Simulation summary

r²SCAN gives Zr5Co3Cu [I4mm] an E_form of -0.23 eV atom⁻¹.

r²SCAN predicts that Pb2DyTaO6 [Imm2, orthorhombic] has a density of 8.99 g/cm^3 and an energy above the lowest-energy combination of other phases of 198 meV/atom.

r2SCAN with independent particles and r2SCAN's gap, at long wavelengths predicts that RbMg2As2H [I4mm, tetragonal] has a Δn(ω→0) in the IPA of 0.124 and a long-wavelength refractive index (IPA) of 2.55.

at 0 K, r2SCAN+rVV10 predicts that Ag2HgI4 [I-42m] has a largest clamped electro-optic coefficient of 11.53 pm/V, a maximum n³r (clamped) of 136.2 pm/V and a best-direction ratio of clamped n³r to the dielectric constant along the field of 16.81 pm/V.

HSE06 gives RbAuO2 [Cmcm, orthorhombic] a calculated energy gap of 3.29 eV.

r²SCAN gives B2 LaCd a volume of 30.4 Å³ per atom. Experiment gives it a volume of 29.66 Å³/atom (diffraction).

r²SCAN gives Na5TiN3 [P-62m, hexagonal] a largest site-resolved magnetic moment of 0.06 μ_B, a saturation magnetization of 0.00 T, an absolute value of the spin polarization at EF of 78 % and an E(lowest non-FM order) − E(FM) of 6 meV per magnetic atom.

r2SCAN+rVV10 predicts that Na2CN [R3m, rhombohedral] has a volume of 21.5 Å³ per atom.

derived from perturbation theory for the dielectric response (r2SCAN) predicts that NaBa2TlPo4 [I-42m, tetragonal] has a highest principal index of refraction of 3.29 and an average Tl BEC of 3.04 e.

a learned potential, harmonic, on a structure that the potential relaxed and DFT didn't gives Te3O5F2 [P21] a lowest Γ-point optical phonon frequency from a machine-learned potential (negative if imaginary) of 39 cm^-1, a highest Γ-point phonon frequency without LO-TO splitting (machine-learning potential) of 827 cm^-1, a minimum phonon frequency over cell-doubling q-points with a machine-learned interatomic potential (negative values denote imaginary frequencies) of 16 cm^-1, a MLIP minimum phonon frequency ω_min (negative if imaginary, otherwise 0) of 0 cm^-1, an upper limit of the phonon spectrum predicted by an ML potential of 873 cm^-1 and a mean phonon frequency ⟨ω⟩ (MLIP) of 323 cm^-1.

r2SCAN+rVV10 predicts that TiO(OH)2 [Imm2] has a volume of 8.8 Å³ per atom.

r²SCAN predicts that PaZn3 [P63/mmc] has an intraband plasma energy at the r2SCAN level of 3.37 eV, an electrical resistivity of a square nanowire 8 nm wide at room temperature (r2SCAN) of 66.8 uOhm cm, a phonon-limited resistivity at 77 K from the Ziman formula (r2SCAN) of 11.69 uOhm cm, a phonon-limited temperature coefficient of resistivity α (r2SCAN, 300 K) of 0.34 % per K, a Drude momentum relaxation time at room temperature calculated with r²SCAN of 7.9 fs and an electrical resistivity anisotropy ratio (max/min) of 1.14.

r²SCAN predicts that NaLiPt2 [Imm2] has a density of 11.51 g/cm^3, an energy above the lowest-energy combination of other phases of 80 meV/atom and an electronic DOS g(EF) of 0.33 per eV per atom.

HSE06 gives SiOSe [P21/c, monoclinic] a calculated energy gap of 4.53 eV.

PBEsol gives Nb12AlSiSb2 [Fm-3, cubic] a total magnetic moment per atom of 0.00 μB per atom.

PBEsol with the coupling to phonons predicts that LuZrPd2 [Fm-3m] has an electronic specific heat coefficient γ of 11.33 mJ/(mol K²).

r²SCAN gives Ca2BN2 [I4/mmm] an electronic DOS g(EF) of 0.214 per eV per atom.

isotropic Eliashberg theory in r2SCAN predicts that AgCdAl8 [P4mm] has an isotropic Eliashberg Tc (r2SCAN) of 0.6 K.

PET-OMAD, quasi-harmonic to first order (on a structure that the potential relaxed and DFT didn't) predicts that NbOsSb [F-43m, cubic] has an average linear thermal expansion coefficient at room temperature (machine-learning potential) of 6.3 ppm/K, a linear thermal expansivity α averaged over 300–1000 K with a machine-learned force field of 6.6 ppm/K, an average Grüneisen parameter at room temperature from a machine-learning potential of 1.70, a lattice thermal expansion coefficient (1/a)(da/dT) at room temperature with an ML potential of 6.3 ppm/K, a MLIP-predicted axial thermal expansion coefficient αb at room temperature of 6.3 ppm/K and a linear thermal expansion coefficient αc at room temperature calculated with a machine learning interatomic potential of 6.3 ppm/K.

PBEsol gives Hg3Tl4 [I-43d, cubic] a mean linear thermal expansion coefficient at room temperature (full QHA, PBEsol) of 49.5 ppm/K, a proportion of the expansion from γ > 0 modes offset by γ < 0 modes at room temperature in PBEsol of 0.0 % and an adiabatic compression heating coefficient at room temperature calculated with PBEsol of 19.7 K/GPa.

r²SCAN gives PbGa2S4 [I4] a high-frequency dielectric constant ε∞ (r2SCAN) of 6.92.

Boltzmann equation in PET-MAD, on a structure that the potential relaxed and DFT didn't predicts that CaHg2S2Br2 [I212121, orthorhombic] (temperature: 300) has an average lattice thermal conductivity at room temperature from the Boltzmann transport equation with a machine-learned potential of 0.56 W/m-K, a MLIP-BTE lattice thermal conductivity κL in the best-conducting direction at room temperature of 0.83 W/m-K, a Boltzmann-transport lattice thermal conductivity κl along the poorest-conducting direction at room temperature from a machine-learned force field of 0.43 W/m-K, a κL anisotropy (max/min) at room temperature from the phonon BTE with an ML potential of 1.94, an average isotopically pure lattice thermal conductivity at room temperature (BTE, machine-learning potential) of 0.57 W/m-K and an average phonon broadening relative to mode frequency at room temperature from the BTE with a machine-learning force field of 2.6 %.

PBEsol, Reuss's bound at 300 K predicts that Yb2Sn [P63/mmc, hexagonal] has a BR (300 K, PBEsol) of 42.6 GPa.

PET-MAD, anharmonic (SCPH), on a structure that the potential relaxed and DFT didn't predicts that Rb2LiScSb2 [P-4m2, tetragonal] (temperature: 300) has a static frequency of the softest supercell mode at room temperature from SCPH with an MLIP of 24 cm^-1, a lowest cell-doubling ω_static (SCPH, 300 K, MLIP) of 24 cm^-1, a lowest static optical phonon frequency at Γ, if that mode is polar (SCPH, ML potential, 300 K) of 62 cm^-1, a lattice anharmonicity σ from SCPH calculations at room temperature with a machine-learned force field of 0.22, a SCPH phonon free energy at room temperature using a machine learning interatomic potential of -47.1 meV/atom and a dynamical stabilization temperature (SCPH, machine-learned potential) of 0.0 K.

r²SCAN predicts that Cs4MoO5 [C2, monoclinic] has a volume of 23.5 Å³ per atom.

r2SCAN+D4 gives BN [Amm2, orthorhombic] a density of 2.60 g/cm^3 and an energy above the lowest-energy combination of other phases of 155 meV/atom. In the lab, BN (phase not stated) shows a density of 2.27 g/cm³ (ceramic).

r2SCAN+rVV10 predicts that Tl3AsO4 [P-3, trigonal] has a shear modulus of 11.2 GPa and a Young modulus of 27 GPa.

r2SCAN+rVV10 gives SrLaON [I41md] a calculated min. direct gap of 1.17 eV.

r2SCAN+rVV10 gives Ni2TaTe3 [P21/m] a total magnetic moment per atom of 0.00 μB per atom.

r²SCAN gives 3R-GaSe a high-frequency dielectric constant ε∞ (r2SCAN) of 6.79. Measurements on GaSe (phase not stated) find an electronic permittivity of 7.443 (high frequency).

r2SCAN+rVV10, from the Fermi surface predicts that Ca3Pt2AuAs3 [P-6m2] has an average plasma frequency ωp of 4.30 eV.

r2SCAN, from the optical spectrum predicts that LiMg2Au [P63/mmc] has an ωp,intra of 6.39 eV.